Computed values

Compound, Symmetry, System, Method, Result, experiment
MoW₃S₇Te, -, "ultrathin sheet, biaxial strain ε∥ = +1.2%", revTPSS, "theoretical direct gap Eg,dir 1.492 eV", -
2H-zinc monoselenide, -, biaxially strained by -1% in the (0001) plane, optB88-vdW, "theoretical direct gap Eg,dir 1.190 eV", "unstrained ZnSe (wurtzite, P63mc): band gap = 2.8 eV"
monoclinic AlGa₂As₂Sb, #8, uniaxial strain ε = -1.5% along [001], PBE+D3, "theoretical direct gap Eg,dir 0.388 eV", -
trigonal Pb₆S₃SeTe₂, #156, -, HSE, "theoretical direct gap Eg,dir 1.325 eV", -
GaAlN2, P3m1, -, GW (G₀W₀@PBE), "theoretical direct gap Eg,dir 3.835 eV", -
orthorhombic TiHfPb₂O₆, #38, -, TASK, "theoretical direct gap Eg,dir 3.179 eV", -
rutile nickelous fluoride, #136, biaxially strained by +0.8% in the (001) plane, HSE, "theoretical direct gap Eg,dir 5.958 eV; max. atomic spin moment ms 1.781 μB", "unstrained NiF2 (P42/mnm): band gap = 9.0 eV; unstrained NiF2 (rutile, P42/mnm): ordered moment = 2 μB (for Ni)"
monoclinic Al₂GaInO₆, #8, biaxially strained by +3% in the (100) plane, PBE+D3(BJ), "theoretical direct gap Eg,dir 2.746 eV", -
monoclinic Sc₄Se₃Te₃, #5, strained +2.4% in shear between [010] and [001], PW91, "theoretical direct gap Eg,dir 0.752 eV", -
tetragonal CdSnO₂, #99, -, DFT-LDA, "theoretical direct gap Eg,dir 0.938 eV", -
HfGe3O8, Immm, on the lattice of TiGe3O8, GGA-PBE, "theoretical direct gap Eg,dir 1.853 eV", -
inverse perovskite barium lithium fluoride, -, -, PBE0@PBE, "theoretical direct gap Eg,dir 9.684 eV", "optical gap = 10.08 eV (single crystal, VUV absorption edge)"
zinc-blende GaAs, F-43m, +1% biaxial strain in the (110) plane, GW (G₀W₀@PBE), "theoretical direct gap Eg,dir 1.141 eV", "unstrained GaAs (zincblende, F-43m): band gap = 1.42 eV (298 K)"
rhombohedral WZrLi₂O₆, #146, -, TASK, "theoretical direct gap Eg,dir 4.021 eV", -
GaAlPAs, R3m, +0.5% biaxial strain in the (11-20) plane, DFT-LDA, "theoretical direct gap Eg,dir 1.234 eV", -
rhombohedral Al₂GaB₂N₅, #160, in the unit cell of InAl₂B₂N₅, r²SCANh, "theoretical direct gap Eg,dir 4.156 eV", -
scandium orthoaluminate (ScAlO₃), -, ultrathin sheet, HSE, "theoretical direct gap Eg,dir 3.764 eV", -
orthorhombic thallium monoiodide (TlI), #63, -, DFT-LDA, "theoretical direct gap Eg,dir 1.791 eV", band gap = 2.8 eV
GaIn3N4, P3m1, -, HSEsol, "theoretical direct gap Eg,dir 0.788 eV", -
InGa2AlO6, R3, -, GGA-PBE, "theoretical direct gap Eg,dir 2.902 eV", -
trigonal Ca₃Zn₆As₃BiP₂, #157, uniaxial strain ε = -1.6% along [112̄0], GGA-PBEsol, "theoretical direct gap Eg,dir 0.412 eV", -
zinc-blende SiGe, F-43m, -, HSE, "theoretical direct gap Eg,dir 2.574 eV", -
tetragonal AlGaIn₂P₄, #111, -, GGA-PBE, "theoretical direct gap Eg,dir 1.150 eV", -
orthorhombic Na₂Ag₂Cl₃Br, #25, -, PBE0@PBE, "theoretical direct gap Eg,dir 4.490 eV", -
trigonal zinc monosulfide (ZnS), #156, uniaxial strain ε = -1.2% along [0001], RPBE, "theoretical direct gap Eg,dir 2.718 eV", "unstrained ZnS (zincblende, F-43m): band gap = 3.54 eV (300 K, direct)"
8H-SiC, P63mc, -, revPBE, "theoretical direct gap Eg,dir 2.856 eV", "SiC (cubic, F-43m): smallest direct gap = 6.0 eV (300 K)"
monoclinic AlIn₃O₆, #8, -, GGA-PBEsol, "theoretical direct gap Eg,dir 1.323 eV", -
LiAlTe2, I-42d, on the lattice of LiGaTe2, HSE06@PBE, "theoretical direct gap Eg,dir 3.047 eV", -
orthorhombic NbTaAu₂S₆, #26, -, HSE, "theoretical direct gap Eg,dir 0.917 eV", -
ScInSTe₂, -, "ultrathin sheet, biaxial strain ε∥ = -1%", HSE, "theoretical direct gap Eg,dir 1.767 eV", -
monoclinic aluminum orthotantalate (AlTaO₄), #7, in the unit cell of ScTaO₄, HSE, "theoretical direct gap Eg,dir 4.542 eV", -
cubic Hf₂BaSrO₆, #225, -, GGA-PBEsol, "theoretical direct gap Eg,dir 3.621 eV", -